First-principles data

* VTaCSi [R3m], +1.2% (0001) biaxial strain: MACE-MPA-0 (machine-learned potential) total energy per atom referenced to zero strain 2.934 meV per atom, mean in-plane stress σ$_{∥}$ (positive = tensile) 2.988 GPa
* Pt2Pd2GeSi3 [Pm], +3% uniaxial strain along [001]: DFT (PBEsol) density of electronic states g(E) within roughly 0.4 eV on either side of the Fermi level 0.279 states/eV per atom, total energy per atom referenced to zero strain 6.656 meV per atom, stress along the uniaxial loading direction (positive for tension) 4.648 GPa
* sodium chloride: DFT (PBEsol) (remark: without LO-TO splitting) highest optical phonon frequency at Γ 167 cm⁻¹; vs measured: NaCl (Fm-3m): highest zone-centre phonon = 164 cm⁻¹ (film, far-infrared transmission)
* HfCo$_{3}$Si$_{4}$ [Pm]: DFT-LDA calculated band gap 0.00 eV